First-principles data

When NaCa2CuS3 (R3m) is calculated with r²SCAN, the E_form is -1.7 eV/atom.
We ran HSE06 on BaSn(BO3)2 (R-3, no. 148) and found that its magnetic moment is 0.0 Bohr magnetons per atom.
When alpha-Na2UO4 is calculated with r2SCANh, the magnetic moment is 0.0 Bohr magnetons per atom.
When HfSnSe3 (R3m, no. 160) is calculated with rev-vdW-DF2, the magnetic moment is 0.0 Bohr magnetons per atom.
When BiAl3O6 (P-31m, no. 162) is calculated with r2SCAN+rVV10, the calculated minimum direct band gap is 3.80 eV.
When CuAl2SiTe6 (C2) is calculated with r2SCAN+rVV10, the calculated minimum direct band gap is 0.07 eV.
When WO3 (P-421c, no. 114) is calculated with r2SCAN+rVV10, the atomic volume is 13 Å³ per atom. In experiments on WO3 (P21/c), the volume is 13.24 Å³/atom (diffraction).
When Hg3Cd4Te6I2 (P3m1) is calculated with r²SCAN, the G is 9 GPa and the Young modulus is 25 GPa.
We ran HSE06+D3 on Cd7GeTe8 (P3m1, no. 156) and found that its calculated E_g is 0.9 eV.
When InTiN2 (P3) is calculated with r²SCAN, the atomic volume is 13 Å³ per atom.
We ran r²SCAN on the (111) surface of Cu2O3 (Fdd2) and found that its specific surface energy is 0.9 J/m^2.
We ran r2SCAN+rVV10 on ordered BaTe0.5Se0.5 (R-3m, no. 166) and found that its atomic volume is 39 Å³ per atom.
When SnSbTe (P-3m1, no. 164) is calculated with r²SCAN, the B_0 is 22 GPa.
When MnFeV2O6 (P1, no. 1) is calculated with r2SCAN+U, the maximum on-site magnetic moment is 4.05 μB, the saturation magnetic polarisation J_s is 0.00 T and the energy advantage of parallel spin alignment over the best alternative arrangement is -9 meV per magnetic atom.
We ran r²SCAN on AuIrO4 (P21/c, no. 14) and found that its ρ_calc is 11.37 g/cm^3, its cohesive energy is 4.13 eV/atom and its electronic DOS g(E_F) is 0.314 per eV per atom.
When RbSrNbO4 (P212121, no. 19) is calculated with r²SCAN, the E_form is -2.9 eV/atom.
We ran r²SCAN on MnSc2In2Al3O12 (P-6m2, no. 187) and found that its ρ_calc is 4.99 g/cm^3, its ΔE vs. competing phases is 36 meV per atom and its cohesive energy is 5.95 eV/atom.
When Na26Al2P6Te7 (P-3, no. 147) is calculated with SCAN, the magnetic moment is 0.0 Bohr magnetons per atom.
We ran r2SCAN+rVV10 on Pd2HfTaSe6 (C2/m, no. 12) and found that its E_form is -0.9 eV/atom.
We ran r²SCAN on GdGaO2 (P21, no. 4) and found that its ρ_calc is 7.11 g/cm^3, its ΔE vs. competing phases is 68 meV per atom, its cohesive energy is 5.86 eV/atom and its electronic DOS g(E_F) is 0.05 per eV per atom.
When ErRuO4 (P21/c, no. 14) is calculated with r²SCAN (remark: 4f moments left out), the maximum on-site magnetic moment is 1.36 μB, the saturation magnetic polarisation J_s is 0.00 T and the energy advantage of parallel spin alignment over the best alternative arrangement is -162 meV per magnetic atom.
We ran r2SCAN+rVV10 on Sc4As2S3 (R-3m, no. 166) and found that its calculated E_g is 0.4 eV.
When WBO4 (Amm2, no. 38) is calculated with r2SCAN+U, the ρ_calc is 7.39 g/cm^3 and the ΔE vs. competing phases is 131 meV per atom.
We ran r²SCAN on Ag2AlBO4 (P-1, no. 2) and found that its calculated E_g is 1.6 eV.
When Ba2ZrPoO6 (Fm-3m, no. 225) is calculated with r²SCAN, the atomic volume is 16 Å³ per atom.
We ran r²SCAN on Ba5CAs2 (I41/a) (remark: the magnetic order is undecided) and found that its maximum on-site magnetic moment is 0.03 μB, its saturation magnetic polarisation J_s is 0.01 T and its Fermi-level spin polarization magnitude is 84 %.
When SrPb2 (P-3m1, no. 164) is calculated with r2SCAN+rVV10, the G is 17 GPa and the Young modulus is 43 GPa.
We ran r2SCAN+U on Mn3Fe9O16 (Pm, no. 6) and found that its maximum on-site magnetic moment is 4.15 μB, its saturation magnetic polarisation J_s is 0.79 T and its energy advantage of parallel spin alignment over the best alternative arrangement is -176 meV per magnetic atom.
When NiIrCu (P4/nmm, no. 129) is calculated with r²SCAN, the maximum on-site magnetic moment is 0.62 μB, the saturation magnetic polarisation J_s is 0.00 T, the Fermi-level spin polarization magnitude is 0.00 % and the energy advantage of parallel spin alignment over the best alternative arrangement is -10 meV per magnetic atom.
When the (110) surface of AlN (F-43m) is calculated with r2SCAN+rVV10, the specific surface energy is 2.7 J/m^2.
When OsSb2O6 (C2/c) is calculated with HSE06, the calculated minimum direct band gap is 1.88 eV.
When LiSc2O3 (Immm, no. 71) is calculated with r²SCAN, the atomic volume is 10 Å³ per atom.